Computed values

Cd₃S₄Zn (P4̄3m, #215), temperature: 300 | Boltzmann equation in PET-MAD, on a structure that the potential relaxed and DFT didn't | direction-averaged lattice thermal conductivity at 300 K from the phonon BTE with a machine-learning interatomic potential 10.04 W m⁻¹ K⁻¹ | lattice contribution to the thermal conductivity at 300 K, maximum over all directions (Boltzmann transport, machine-learnt potential) 10.04 W m⁻¹ K⁻¹ | Boltzmann-transport lattice thermal conductivity κl along the poorest-conducting direction at 300 K from a machine-learned force field 10.04 W m⁻¹ K⁻¹ | κL,max/κL,min at 300 K (MLIP, BTE) 1.00 | MLIP-BTE average κ_lat at 300 K with no isotope scattering 10.50 W m⁻¹ K⁻¹ | average phonon broadening relative to mode frequency at 300 K from the BTE with a machine-learning force field 0.89 %
CsInSb₄ (Pnma, #62), temperature: 300 | Boltzmann equation in PET-MAD, on a structure that the potential relaxed and DFT didn't | direction-averaged lattice thermal conductivity at 300 K from the phonon BTE with a machine-learning interatomic potential 1.08 W m⁻¹ K⁻¹ | lattice contribution to the thermal conductivity at 300 K, maximum over all directions (Boltzmann transport, machine-learnt potential) 2.17 W m⁻¹ K⁻¹ | Boltzmann-transport lattice thermal conductivity κl along the poorest-conducting direction at 300 K from a machine-learned force field 0.53 W m⁻¹ K⁻¹ | κL,max/κL,min at 300 K (MLIP, BTE) 4.11 | MLIP-BTE average κ_lat at 300 K with no isotope scattering 1.09 W m⁻¹ K⁻¹ | average phonon broadening relative to mode frequency at 300 K from the BTE with a machine-learning force field 1.34 %
Cu2V2O7 (C2/c), temperature: 300 | Boltzmann equation in PET-OMat, on a structure that the potential relaxed and DFT didn't | direction-averaged lattice thermal conductivity at 300 K from the phonon BTE with a machine-learning interatomic potential 1.59 W m⁻¹ K⁻¹ | lattice contribution to the thermal conductivity at 300 K, maximum over all directions (Boltzmann transport, machine-learnt potential) 2.10 W m⁻¹ K⁻¹ | Boltzmann-transport lattice thermal conductivity κl along the poorest-conducting direction at 300 K from a machine-learned force field 0.91 W m⁻¹ K⁻¹ | κL,max/κL,min at 300 K (MLIP, BTE) 2.31 | MLIP-BTE average κ_lat at 300 K with no isotope scattering 1.60 W m⁻¹ K⁻¹ | average phonon broadening relative to mode frequency at 300 K from the BTE with a machine-learning force field 5.90 %
As₂Ge₃Si₄Zn (I4̄m2, #119), temperature: 300 | Boltzmann equation in PET-MAD, on a structure that the potential relaxed and DFT didn't | direction-averaged lattice thermal conductivity at 300 K from the phonon BTE with a machine-learning interatomic potential 37.92 W m⁻¹ K⁻¹ | lattice contribution to the thermal conductivity at 300 K, maximum over all directions (Boltzmann transport, machine-learnt potential) 44.66 W m⁻¹ K⁻¹ | Boltzmann-transport lattice thermal conductivity κl along the poorest-conducting direction at 300 K from a machine-learned force field 24.44 W m⁻¹ K⁻¹ | κL,max/κL,min at 300 K (MLIP, BTE) 1.83 | MLIP-BTE average κ_lat at 300 K with no isotope scattering 43.08 W m⁻¹ K⁻¹ | average phonon broadening relative to mode frequency at 300 K from the BTE with a machine-learning force field 0.31 %
GeO₂ (germanium oxide) (P2/m, #10), temperature: 300 | Boltzmann equation in PET-MAD, on a structure that the potential relaxed and DFT didn't | direction-averaged lattice thermal conductivity at 300 K from the phonon BTE with a machine-learning interatomic potential 26.71 W m⁻¹ K⁻¹ | lattice contribution to the thermal conductivity at 300 K, maximum over all directions (Boltzmann transport, machine-learnt potential) 43.78 W m⁻¹ K⁻¹ | Boltzmann-transport lattice thermal conductivity κl along the poorest-conducting direction at 300 K from a machine-learned force field 16.40 W m⁻¹ K⁻¹ | κL,max/κL,min at 300 K (MLIP, BTE) 2.67 | MLIP-BTE average κ_lat at 300 K with no isotope scattering 28.09 W m⁻¹ K⁻¹ | average phonon broadening relative to mode frequency at 300 K from the BTE with a machine-learning force field 0.89 % [experimental value: GeO2 (P42/mnm): thermal conductivity = 52.9 W/(m K) (film, 1100 nm, along c, 300 K, time-domain thermoreflectance)]
Ru3RhSb9Te3 (R3), temperature: 300, grain: 50 | Boltzmann equation in PET-MAD, on a structure that the potential relaxed and DFT didn't | direction-averaged lattice thermal conductivity at 300 K from the phonon BTE with a machine-learning interatomic potential 10.98 W m⁻¹ K⁻¹ | lattice contribution to the thermal conductivity at 300 K, maximum over all directions (Boltzmann transport, machine-learnt potential) 11.45 W m⁻¹ K⁻¹ | Boltzmann-transport lattice thermal conductivity κl along the poorest-conducting direction at 300 K from a machine-learned force field 10.74 W m⁻¹ K⁻¹ | κL,max/κL,min at 300 K (MLIP, BTE) 1.07 | MLIP-BTE average κ_lat at 300 K with no isotope scattering 11.16 W m⁻¹ K⁻¹ | average phonon broadening relative to mode frequency at 300 K from the BTE with a machine-learning force field 0.36 %
Ca2LaTaO6 (P21), temperature: 300 | Boltzmann equation in PET-MAD, on a structure that the potential relaxed and DFT didn't | direction-averaged lattice thermal conductivity at 300 K from the phonon BTE with a machine-learning interatomic potential 1.71 W m⁻¹ K⁻¹ | lattice contribution to the thermal conductivity at 300 K, maximum over all directions (Boltzmann transport, machine-learnt potential) 1.90 W m⁻¹ K⁻¹ | Boltzmann-transport lattice thermal conductivity κl along the poorest-conducting direction at 300 K from a machine-learned force field 1.57 W m⁻¹ K⁻¹ | κL,max/κL,min at 300 K (MLIP, BTE) 1.21 | MLIP-BTE average κ_lat at 300 K with no isotope scattering 1.71 W m⁻¹ K⁻¹ | proportion of lattice thermal conductivity due to interband phonon tunnelling at 300 K (Boltzmann transport, machine-learned interatomic potential) 35.02 %
HfMgN₂ (R3̄m, #166), temperature: 300 | Boltzmann equation in PET-MAD, on a structure that the potential relaxed and DFT didn't | direction-averaged lattice thermal conductivity at 300 K from the phonon BTE with a machine-learning interatomic potential 18.25 W m⁻¹ K⁻¹ | lattice contribution to the thermal conductivity at 300 K, maximum over all directions (Boltzmann transport, machine-learnt potential) 20.53 W m⁻¹ K⁻¹ | Boltzmann-transport lattice thermal conductivity κl along the poorest-conducting direction at 300 K from a machine-learned force field 13.71 W m⁻¹ K⁻¹ | κL,max/κL,min at 300 K (MLIP, BTE) 1.50 | MLIP-BTE average κ_lat at 300 K with no isotope scattering 18.55 W m⁻¹ K⁻¹ | average phonon broadening relative to mode frequency at 300 K from the BTE with a machine-learning force field 1.83 %
Mo₂O₈SnW (Cm, #8), temperature: 300 | Boltzmann equation in PET-MAD, on a structure that the potential relaxed and DFT didn't | direction-averaged lattice thermal conductivity at 300 K from the phonon BTE with a machine-learning interatomic potential 16.17 W m⁻¹ K⁻¹ | lattice contribution to the thermal conductivity at 300 K, maximum over all directions (Boltzmann transport, machine-learnt potential) 19.58 W m⁻¹ K⁻¹ | Boltzmann-transport lattice thermal conductivity κl along the poorest-conducting direction at 300 K from a machine-learned force field 12.13 W m⁻¹ K⁻¹ | κL,max/κL,min at 300 K (MLIP, BTE) 1.61 | MLIP-BTE average κ_lat at 300 K with no isotope scattering 16.58 W m⁻¹ K⁻¹ | average phonon broadening relative to mode frequency at 300 K from the BTE with a machine-learning force field 0.70 %
BiGa₂KNaSb₇ (Pmn2₁, #31), temperature: 300 | Boltzmann equation in PET-MAD, on a structure that the potential relaxed and DFT didn't | direction-averaged lattice thermal conductivity at 300 K from the phonon BTE with a machine-learning interatomic potential 0.53 W m⁻¹ K⁻¹ | lattice contribution to the thermal conductivity at 300 K, maximum over all directions (Boltzmann transport, machine-learnt potential) 1.05 W m⁻¹ K⁻¹ | Boltzmann-transport lattice thermal conductivity κl along the poorest-conducting direction at 300 K from a machine-learned force field 0.26 W m⁻¹ K⁻¹ | κL,max/κL,min at 300 K (MLIP, BTE) 3.97 | MLIP-BTE average κ_lat at 300 K with no isotope scattering 0.54 W m⁻¹ K⁻¹ | average phonon broadening relative to mode frequency at 300 K from the BTE with a machine-learning force field 4.27 %
Ru2ZrGe (Fm-3m), temperature: 300 | Boltzmann equation in PET-OMAD, on a structure that the potential relaxed and DFT didn't | direction-averaged lattice thermal conductivity at 300 K from the phonon BTE with a machine-learning interatomic potential 21.38 W m⁻¹ K⁻¹ | lattice contribution to the thermal conductivity at 300 K, maximum over all directions (Boltzmann transport, machine-learnt potential) 21.38 W m⁻¹ K⁻¹ | Boltzmann-transport lattice thermal conductivity κl along the poorest-conducting direction at 300 K from a machine-learned force field 21.38 W m⁻¹ K⁻¹ | κL,max/κL,min at 300 K (MLIP, BTE) 1.00 | MLIP-BTE average κ_lat at 300 K with no isotope scattering 27.02 W m⁻¹ K⁻¹ | average phonon broadening relative to mode frequency at 300 K from the BTE with a machine-learning force field 0.34 %
Ga₂N₄ZnZr (I4̄2m, #121), temperature: 300 | Boltzmann equation in PET-MAD, on a structure that the potential relaxed and DFT didn't | direction-averaged lattice thermal conductivity at 300 K from the phonon BTE with a machine-learning interatomic potential 61.17 W m⁻¹ K⁻¹ | lattice contribution to the thermal conductivity at 300 K, maximum over all directions (Boltzmann transport, machine-learnt potential) 62.43 W m⁻¹ K⁻¹ | Boltzmann-transport lattice thermal conductivity κl along the poorest-conducting direction at 300 K from a machine-learned force field 58.63 W m⁻¹ K⁻¹ | κL,max/κL,min at 300 K (MLIP, BTE) 1.06 | MLIP-BTE average κ_lat at 300 K with no isotope scattering 70.41 W m⁻¹ K⁻¹ | average phonon broadening relative to mode frequency at 300 K from the BTE with a machine-learning force field 0.39 %
AgCd₂GaSe₄ (I4̄2m, #121), temperature: 300 | Boltzmann equation in PET-MAD, on a structure that the potential relaxed and DFT didn't | direction-averaged lattice thermal conductivity at 300 K from the phonon BTE with a machine-learning interatomic potential 1.58 W m⁻¹ K⁻¹ | lattice contribution to the thermal conductivity at 300 K, maximum over all directions (Boltzmann transport, machine-learnt potential) 1.66 W m⁻¹ K⁻¹ | Boltzmann-transport lattice thermal conductivity κl along the poorest-conducting direction at 300 K from a machine-learned force field 1.55 W m⁻¹ K⁻¹ | κL,max/κL,min at 300 K (MLIP, BTE) 1.07 | MLIP-BTE average κ_lat at 300 K with no isotope scattering 1.60 W m⁻¹ K⁻¹ | average phonon broadening relative to mode frequency at 300 K from the BTE with a machine-learning force field 3.76 %
Al₂GaGe₄P₃ (R3m, #160), temperature: 300 | Boltzmann equation in PET-MAD, on a structure that the potential relaxed and DFT didn't | direction-averaged lattice thermal conductivity at 300 K from the phonon BTE with a machine-learning interatomic potential 28.64 W m⁻¹ K⁻¹ | lattice contribution to the thermal conductivity at 300 K, maximum over all directions (Boltzmann transport, machine-learnt potential) 34.85 W m⁻¹ K⁻¹ | Boltzmann-transport lattice thermal conductivity κl along the poorest-conducting direction at 300 K from a machine-learned force field 16.20 W m⁻¹ K⁻¹ | κL,max/κL,min at 300 K (MLIP, BTE) 2.15 | MLIP-BTE average κ_lat at 300 K with no isotope scattering 30.36 W m⁻¹ K⁻¹ | average phonon broadening relative to mode frequency at 300 K from the BTE with a machine-learning force field 0.48 %
As₄BaGa₄Ge₄La₂O₂ (R3̄m, #166), temperature: 300 | Boltzmann equation in PET-MAD, on a structure that the potential relaxed and DFT didn't | direction-averaged lattice thermal conductivity at 300 K from the phonon BTE with a machine-learning interatomic potential 7.42 W m⁻¹ K⁻¹ | lattice contribution to the thermal conductivity at 300 K, maximum over all directions (Boltzmann transport, machine-learnt potential) 8.84 W m⁻¹ K⁻¹ | Boltzmann-transport lattice thermal conductivity κl along the poorest-conducting direction at 300 K from a machine-learned force field 4.59 W m⁻¹ K⁻¹ | κL,max/κL,min at 300 K (MLIP, BTE) 1.92 | MLIP-BTE average κ_lat at 300 K with no isotope scattering 7.55 W m⁻¹ K⁻¹ | average phonon broadening relative to mode frequency at 300 K from the BTE with a machine-learning force field 1.06 %
GeIrTa (F4̄3m, #216), temperature: 300, grain: 20 | Boltzmann equation in PET-MAD, on a structure that the potential relaxed and DFT didn't | direction-averaged lattice thermal conductivity at 300 K from the phonon BTE with a machine-learning interatomic potential 30.23 W m⁻¹ K⁻¹ | lattice contribution to the thermal conductivity at 300 K, maximum over all directions (Boltzmann transport, machine-learnt potential) 30.23 W m⁻¹ K⁻¹ | Boltzmann-transport lattice thermal conductivity κl along the poorest-conducting direction at 300 K from a machine-learned force field 30.23 W m⁻¹ K⁻¹ | κL,max/κL,min at 300 K (MLIP, BTE) 1.00 | MLIP-BTE average κ_lat at 300 K with no isotope scattering 31.48 W m⁻¹ K⁻¹ | average phonon broadening relative to mode frequency at 300 K from the BTE with a machine-learning force field 0.25 %
CrF₂ (chromium difluoride) (P2₁/c, #14), temperature: 300 | Boltzmann equation in PET-OMat, on a structure that the potential relaxed and DFT didn't (remark: without scattering by spins) | direction-averaged lattice thermal conductivity at 300 K from the phonon BTE with a machine-learning interatomic potential 5.52 W m⁻¹ K⁻¹ | lattice contribution to the thermal conductivity at 300 K, maximum over all directions (Boltzmann transport, machine-learnt potential) 8.89 W m⁻¹ K⁻¹ | Boltzmann-transport lattice thermal conductivity κl along the poorest-conducting direction at 300 K from a machine-learned force field 2.73 W m⁻¹ K⁻¹ | κL,max/κL,min at 300 K (MLIP, BTE) 3.26 | MLIP-BTE average κ_lat at 300 K with no isotope scattering 5.52 W m⁻¹ K⁻¹ | κL along a at 300 K (MLIP, BTE) 6.19 W m⁻¹ K⁻¹
CdTe2 (Pa-3), temperature: 300 | Boltzmann equation in PET-MAD, on a structure that the potential relaxed and DFT didn't | direction-averaged lattice thermal conductivity at 300 K from the phonon BTE with a machine-learning interatomic potential 0.69 W m⁻¹ K⁻¹ | lattice contribution to the thermal conductivity at 300 K, maximum over all directions (Boltzmann transport, machine-learnt potential) 0.69 W m⁻¹ K⁻¹ | Boltzmann-transport lattice thermal conductivity κl along the poorest-conducting direction at 300 K from a machine-learned force field 0.69 W m⁻¹ K⁻¹ | κL,max/κL,min at 300 K (MLIP, BTE) 1.00 | MLIP-BTE average κ_lat at 300 K with no isotope scattering 0.69 W m⁻¹ K⁻¹ | average phonon broadening relative to mode frequency at 300 K from the BTE with a machine-learning force field 7.31 %
Mg2SiO4 (Fd-3m), temperature: 300 | Boltzmann equation in PET-MAD, on a structure that the potential relaxed and DFT didn't | direction-averaged lattice thermal conductivity at 300 K from the phonon BTE with a machine-learning interatomic potential 30.17 W m⁻¹ K⁻¹ | lattice contribution to the thermal conductivity at 300 K, maximum over all directions (Boltzmann transport, machine-learnt potential) 30.17 W m⁻¹ K⁻¹ | Boltzmann-transport lattice thermal conductivity κl along the poorest-conducting direction at 300 K from a machine-learned force field 30.17 W m⁻¹ K⁻¹ | κL,max/κL,min at 300 K (MLIP, BTE) 1.00 | MLIP-BTE average κ_lat at 300 K with no isotope scattering 31.05 W m⁻¹ K⁻¹ | average phonon broadening relative to mode frequency at 300 K from the BTE with a machine-learning force field 0.84 % [experimental value: Mg2SiO4 (forsterite, Pnma): thermal conductivity = 5.06 W/(m K)]
MgNiO₂ (R3̄m, #166), temperature: 300 | Boltzmann equation in PET-OMat, on a structure that the potential relaxed and DFT didn't | direction-averaged lattice thermal conductivity at 300 K from the phonon BTE with a machine-learning interatomic potential 21.18 W m⁻¹ K⁻¹ | lattice contribution to the thermal conductivity at 300 K, maximum over all directions (Boltzmann transport, machine-learnt potential) 22.28 W m⁻¹ K⁻¹ | Boltzmann-transport lattice thermal conductivity κl along the poorest-conducting direction at 300 K from a machine-learned force field 18.98 W m⁻¹ K⁻¹ | κL,max/κL,min at 300 K (MLIP, BTE) 1.17 | MLIP-BTE average κ_lat at 300 K with no isotope scattering 22.21 W m⁻¹ K⁻¹ | average phonon broadening relative to mode frequency at 300 K from the BTE with a machine-learning force field 1.30 %
Mg₃O₈Zn₅ (Pmn2₁, #31), temperature: 300 | Boltzmann equation in PET-MAD, on a structure that the potential relaxed and DFT didn't | direction-averaged lattice thermal conductivity at 300 K from the phonon BTE with a machine-learning interatomic potential 23.48 W m⁻¹ K⁻¹ | lattice contribution to the thermal conductivity at 300 K, maximum over all directions (Boltzmann transport, machine-learnt potential) 30.20 W m⁻¹ K⁻¹ | Boltzmann-transport lattice thermal conductivity κl along the poorest-conducting direction at 300 K from a machine-learned force field 12.59 W m⁻¹ K⁻¹ | κL,max/κL,min at 300 K (MLIP, BTE) 2.40 | MLIP-BTE average κ_lat at 300 K with no isotope scattering 25.68 W m⁻¹ K⁻¹ | average phonon broadening relative to mode frequency at 300 K from the BTE with a machine-learning force field 0.67 %
NiPt₃S₄ (P4₂/m, #84), temperature: 300 | Boltzmann equation in PET-MAD, on a structure that the potential relaxed and DFT didn't | direction-averaged lattice thermal conductivity at 300 K from the phonon BTE with a machine-learning interatomic potential 32.06 W m⁻¹ K⁻¹ | lattice contribution to the thermal conductivity at 300 K, maximum over all directions (Boltzmann transport, machine-learnt potential) 34.33 W m⁻¹ K⁻¹ | Boltzmann-transport lattice thermal conductivity κl along the poorest-conducting direction at 300 K from a machine-learned force field 27.51 W m⁻¹ K⁻¹ | κL,max/κL,min at 300 K (MLIP, BTE) 1.25 | MLIP-BTE average κ_lat at 300 K with no isotope scattering 33.36 W m⁻¹ K⁻¹ | average phonon broadening relative to mode frequency at 300 K from the BTE with a machine-learning force field 0.22 %
CdSb-type zinc monoarsenide, temperature: 300 | Boltzmann equation in PET-MAD, on a structure that the potential relaxed and DFT didn't | direction-averaged lattice thermal conductivity at 300 K from the phonon BTE with a machine-learning interatomic potential 3.34 W m⁻¹ K⁻¹ | lattice contribution to the thermal conductivity at 300 K, maximum over all directions (Boltzmann transport, machine-learnt potential) 3.68 W m⁻¹ K⁻¹ | Boltzmann-transport lattice thermal conductivity κl along the poorest-conducting direction at 300 K from a machine-learned force field 2.82 W m⁻¹ K⁻¹ | κL,max/κL,min at 300 K (MLIP, BTE) 1.30 | MLIP-BTE average κ_lat at 300 K with no isotope scattering 3.36 W m⁻¹ K⁻¹ | average phonon broadening relative to mode frequency at 300 K from the BTE with a machine-learning force field 3.79 % [experimental value: thermal conductivity = 2 W/(m K) (295 K, total conductivity measured at 2-400 K)]
Ni7GeO9 (C2/m), temperature: 300 | Boltzmann equation in PET-OMat, on a structure that the potential relaxed and DFT didn't | direction-averaged lattice thermal conductivity at 300 K from the phonon BTE with a machine-learning interatomic potential 13.22 W m⁻¹ K⁻¹ | MLIP-BTE average κ_lat at 300 K with no isotope scattering 13.56 W m⁻¹ K⁻¹ | average phonon broadening relative to mode frequency at 300 K from the BTE with a machine-learning force field 1.84 % | MLIP-BTE ratio of four-phonon to total scattering for heat-conducting modes at T = 300 K 5.2 % | phonon mean-free-path at a normalised accumulated thermal conductivity of 0.5 at 300 K (Peierls–Boltzmann equation, ML interatomic potential) 55.5 nm
K2NaLiSi4 (P21/c), temperature: 300 | Boltzmann equation in PET-MAD, on a structure that the potential relaxed and DFT didn't | direction-averaged lattice thermal conductivity at 300 K from the phonon BTE with a machine-learning interatomic potential 0.76 W m⁻¹ K⁻¹ | lattice contribution to the thermal conductivity at 300 K, maximum over all directions (Boltzmann transport, machine-learnt potential) 0.82 W m⁻¹ K⁻¹ | Boltzmann-transport lattice thermal conductivity κl along the poorest-conducting direction at 300 K from a machine-learned force field 0.65 W m⁻¹ K⁻¹ | κL,max/κL,min at 300 K (MLIP, BTE) 1.26 | MLIP-BTE average κ_lat at 300 K with no isotope scattering 0.76 W m⁻¹ K⁻¹ | average phonon broadening relative to mode frequency at 300 K from the BTE with a machine-learning force field 3.50 %
AlGa₂LaOP₄Zn (R3m, #160), temperature: 300 | Boltzmann equation in PET-MAD, on a structure that the potential relaxed and DFT didn't | direction-averaged lattice thermal conductivity at 300 K from the phonon BTE with a machine-learning interatomic potential 12.53 W m⁻¹ K⁻¹ | lattice contribution to the thermal conductivity at 300 K, maximum over all directions (Boltzmann transport, machine-learnt potential) 15.14 W m⁻¹ K⁻¹ | Boltzmann-transport lattice thermal conductivity κl along the poorest-conducting direction at 300 K from a machine-learned force field 7.29 W m⁻¹ K⁻¹ | κL,max/κL,min at 300 K (MLIP, BTE) 2.08 | MLIP-BTE average κ_lat at 300 K with no isotope scattering 12.80 W m⁻¹ K⁻¹ | average phonon broadening relative to mode frequency at 300 K from the BTE with a machine-learning force field 1.17 %
PtGa2O5 (C2/c), temperature: 300 | Boltzmann equation in PET-MAD, on a structure that the potential relaxed and DFT didn't | direction-averaged lattice thermal conductivity at 300 K from the phonon BTE with a machine-learning interatomic potential 7.64 W m⁻¹ K⁻¹ | lattice contribution to the thermal conductivity at 300 K, maximum over all directions (Boltzmann transport, machine-learnt potential) 9.07 W m⁻¹ K⁻¹ | Boltzmann-transport lattice thermal conductivity κl along the poorest-conducting direction at 300 K from a machine-learned force field 6.27 W m⁻¹ K⁻¹ | κL,max/κL,min at 300 K (MLIP, BTE) 1.45 | MLIP-BTE average κ_lat at 300 K with no isotope scattering 7.66 W m⁻¹ K⁻¹ | average phonon broadening relative to mode frequency at 300 K from the BTE with a machine-learning force field 1.82 %
As₂Ba₂GeP₂ (I2₁2₁2₁, #24), temperature: 300 | Boltzmann equation in PET-MAD, on a structure that the potential relaxed and DFT didn't | direction-averaged lattice thermal conductivity at 300 K from the phonon BTE with a machine-learning interatomic potential 1.19 W m⁻¹ K⁻¹ | lattice contribution to the thermal conductivity at 300 K, maximum over all directions (Boltzmann transport, machine-learnt potential) 1.56 W m⁻¹ K⁻¹ | Boltzmann-transport lattice thermal conductivity κl along the poorest-conducting direction at 300 K from a machine-learned force field 0.91 W m⁻¹ K⁻¹ | κL,max/κL,min at 300 K (MLIP, BTE) 1.71 | MLIP-BTE average κ_lat at 300 K with no isotope scattering 1.20 W m⁻¹ K⁻¹ | proportion of lattice thermal conductivity due to interband phonon tunnelling at 300 K (Boltzmann transport, machine-learned interatomic potential) 15.26 %
BeGeP₂Se₂Zn₂ (Pmc2₁, #26), temperature: 300 | Boltzmann equation in PET-MAD, on a structure that the potential relaxed and DFT didn't | direction-averaged lattice thermal conductivity at 300 K from the phonon BTE with a machine-learning interatomic potential 21.57 W m⁻¹ K⁻¹ | lattice contribution to the thermal conductivity at 300 K, maximum over all directions (Boltzmann transport, machine-learnt potential) 24.99 W m⁻¹ K⁻¹ | Boltzmann-transport lattice thermal conductivity κl along the poorest-conducting direction at 300 K from a machine-learned force field 16.93 W m⁻¹ K⁻¹ | κL,max/κL,min at 300 K (MLIP, BTE) 1.48 | MLIP-BTE average κ_lat at 300 K with no isotope scattering 23.36 W m⁻¹ K⁻¹ | average phonon broadening relative to mode frequency at 300 K from the BTE with a machine-learning force field 0.69 %
Al₂As₄MgSi (P4̄2m, #111), temperature: 300 | Boltzmann equation in PET-MAD, on a structure that the potential relaxed and DFT didn't | direction-averaged lattice thermal conductivity at 300 K from the phonon BTE with a machine-learning interatomic potential 39.07 W m⁻¹ K⁻¹ | lattice contribution to the thermal conductivity at 300 K, maximum over all directions (Boltzmann transport, machine-learnt potential) 41.14 W m⁻¹ K⁻¹ | Boltzmann-transport lattice thermal conductivity κl along the poorest-conducting direction at 300 K from a machine-learned force field 38.03 W m⁻¹ K⁻¹ | κL,max/κL,min at 300 K (MLIP, BTE) 1.08 | MLIP-BTE average κ_lat at 300 K with no isotope scattering 39.48 W m⁻¹ K⁻¹ | average phonon broadening relative to mode frequency at 300 K from the BTE with a machine-learning force field 0.38 %
B₂BaC₂La₂N₂ (P2₁/c, #14), temperature: 300 | Boltzmann equation in PET-MAD, on a structure that the potential relaxed and DFT didn't | direction-averaged lattice thermal conductivity at 300 K from the phonon BTE with a machine-learning interatomic potential 3.10 W m⁻¹ K⁻¹ | lattice contribution to the thermal conductivity at 300 K, maximum over all directions (Boltzmann transport, machine-learnt potential) 3.75 W m⁻¹ K⁻¹ | Boltzmann-transport lattice thermal conductivity κl along the poorest-conducting direction at 300 K from a machine-learned force field 2.58 W m⁻¹ K⁻¹ | κL,max/κL,min at 300 K (MLIP, BTE) 1.45 | MLIP-BTE average κ_lat at 300 K with no isotope scattering 3.11 W m⁻¹ K⁻¹ | average phonon broadening relative to mode frequency at 300 K from the BTE with a machine-learning force field 2.41 %
Mg2ZnSbAs (P3m1), temperature: 300 | Boltzmann equation in PET-MAD, on a structure that the potential relaxed and DFT didn't | direction-averaged lattice thermal conductivity at 300 K from the phonon BTE with a machine-learning interatomic potential 1.23 W m⁻¹ K⁻¹ | lattice contribution to the thermal conductivity at 300 K, maximum over all directions (Boltzmann transport, machine-learnt potential) 1.35 W m⁻¹ K⁻¹ | Boltzmann-transport lattice thermal conductivity κl along the poorest-conducting direction at 300 K from a machine-learned force field 1.00 W m⁻¹ K⁻¹ | κL,max/κL,min at 300 K (MLIP, BTE) 1.35 | MLIP-BTE average κ_lat at 300 K with no isotope scattering 1.25 W m⁻¹ K⁻¹ | average phonon broadening relative to mode frequency at 300 K from the BTE with a machine-learning force field 4.77 %